First-principles data

We ran rVV10 on beta-Ga2O3 (space group C2/m) and found that its bulk modulus is 154 GPa. Experimentally, it has a bulk modulus of 185 GPa (β, single crystal).

We ran RPBE on β-CdTeO3 (remark: it relaxed far from the starting structure) and found that its calculated least direct gap is 2.73 eV.

We ran r2SCAN on alpha-WSi2 and found that its lattice constant a is 3.212 Å and its lattice constant c is 7.803 Å. Measurements on it find a = 3.212, c = 7.88 Å (tetragonal).

When ScAlO3 perovskite is calculated with r2SCAN, the elastic constant C33 is 414 GPa, the elastic constant C44 is 127 GPa and the elastic constant C66 is 168 GPa.

When TiBr4 (space group Pa-3) is calculated with MACE-MPA-0 (a learned potential that was trained on PBE), at its own relaxed structure and not DFT's, the volume is 51 Å³ per atom. In the lab, it shows a volume of 35.67 Å³/atom (diffraction).

When cotunnite (PbCl2) (space group Pnma) is calculated with HSE06+D3, the energy of formation is -1.3 eV per atom. In experiments on it, the formation enthalpy is -359.6 kJ/mol (PbCl2 structure).

When Ba2ZnSi2O7 (space group C2/c) is calculated with r2SCANh, the calculated least direct gap is 5.83 eV.

We ran r2SCAN on ilmenite (FeTiO3) and found that its elastic constant C33 is 259 GPa, its elastic constant C44 is 54.8 GPa and its elastic constant C66 is 89.4 GPa.

We ran LAK on CuFeS2 (space group I-42d) and found that its lattice constant a is 5.368 Å and its lattice constant c is 10.642 Å. Experimentally, it has a = 5.28, c = 10.409 Å (tetragonal).

When 1T-ZrSe2 (space group P-3m1) is calculated with LAK, the volume is 28 Å³ per atom.

When bromargyrite (AgBr) (on the r2SCAN structure) is calculated with CAM-B3LYP, the calculated least direct gap is 6.56 eV. In experiments on AgBr (phase not stated), the smallest direct gap is 4.44 eV (4.2 K, exciton peak plus binding energy, optical absorption).

When normal spinel MgAl2O4 is calculated with HSE06, the calculated least direct gap is 7.22 eV.

When NaInTe2 (space group I4/mcm) is calculated with r2SCAN0, the energy of formation is -0.8 eV per atom.

When Na3MoO4Cl (space group P4/nmm) is calculated with HSE06, the energy of formation is -2.0 eV per atom.

When spinel CdCr2S4 (space group Fd-3m) is calculated with HSE06 (remark: of the electrons alone, at long wavelengths), the refractive index is 2.70 and the birefringence is 0.000. Experiment gives it a refractive index of 2.84 (polycrystal, at 10000 nm, hot-pressed).

When B2 CsAu is calculated with r2SCAN, the cohesive energy is 2.41 eV per atom.

When ZnBr2 (space group I41/acd) is calculated with rev-vdW-DF2, the lattice constant a is 11.253 Å and the lattice constant c is 22.008 Å. In experiments on it, a = 11.389, c = 21.773 Å (diffraction).

When rhombohedral CsGeBr3 is calculated with r2SCAN, the calculated band gap is 1.6 eV.

When C14 ZrAl2 (space group P63/mmc) is calculated with r2SCAN-L, the energy of formation is -0.6 eV per atom. In experiments on it, the formation enthalpy is -169 kJ/mol (give or take 0.023, at 298 K, by solution calorimetry).

When Ba3NiSb2O9 (space group P63mc) is calculated with r2SCAN0, the volume is 14 Å³ per atom. As measured, it has a volume of 14.15 Å³/atom (diffraction).

We ran optB86b-vdW on B1 NaI (remark: without LO-TO splitting) and found that its top optical phonon is 121 cm⁻¹. Experiment gives NaI (Fm-3m) a highest zone-centre phonon of 115 cm⁻¹ (film, far-infrared transmission).

When RbCuZrSe3 (space group Cmcm) (on the r2SCAN+rVV10 structure) is calculated with HSE06 with spin-orbit coupling, the calculated least direct gap is 0.94 eV. Experimentally, it has a band gap of 0.95 eV (diffuse reflectance).

We ran HSE06 on Tl (space group P63/mmc) and found that its isotropic shear modulus is 8.23 GPa, its isotropic Young's modulus is 22.7 GPa, its isotropic Poisson's ratio is 0.378, its elastic constant C11 is 38.0 GPa, its elastic constant C12 is 27.3 GPa and its elastic constant C13 is 23.6 GPa. In experiments on it, the shear modulus is 2.71 GPa, the Young's modulus is 8.3 GPa, the Poisson's ratio is 0.46 (hcp), the C11 is 41.9 GPa (hexagonal, single crystal, 298 K), the C12 is 36.6 GPa (hexagonal, single crystal, 298 K) and the C13 is 29 GPa (single crystal, 300 K).

When tetragonal TlSe (space group I4/mcm) is calculated with PBE+D3, the lattice constant a is 8.007 Å and the lattice constant c is 7.037 Å. In experiments on TlSe (I4/mcm), a = 8.02, c = 7 Å (TlSe type, normal conditions).